First-principles data

PBEsol predicts that tetragonal Al2CH2 (space group I-4m2, no. 119) has an orientationally averaged effective hole mass (harmonic average) of 0.948 m0.
LDA predicts that cubic Ba2TiSnO6 (space group Fm-3m, no. 225) has an E_form of -3.1 eV/atom.
PBEsol predicts that trigonal NbZrTaS6 (space group P3m1, no. 156) (remark: doubtful: it includes the strain energy of another functional's geometry) has an E_form of -1.1 eV/atom.
revPBE+D3(BJ) gives rhombohedral RbLuS2 (space group R-3m, no. 166) a volume of 25 A^3/atom. In the lab, it shows a volume of 26.25 Å³/atom (293 K, diffraction).
r²SCAN+D3(BJ) predicts that VGe2Sb (space group P3m1) has a volume of 23 A^3/atom.
HSE06 predicts that tetragonal Rb2CaH2Cl2 (space group P4/mmm, no. 123) has a computed direct gap Eg,dir of 4.949 eV.
PBE predicts that MgCdZn2Te4 (space group Pm) has a conduction-band effective mass of 0.10 m0.
PBEsol gives a 2D slab of WReSSe3 (+3% biaxial strain in its plane) a density of electronic states g(E) within roughly 0.2 eV on either side of the Fermi level of 0.523 states/eV per atom, an elastic strain energy of 18.23 meV/atom and a mean in-plane stress (σxx + σyy)/2 (negative in compression) of 3.120 N/m.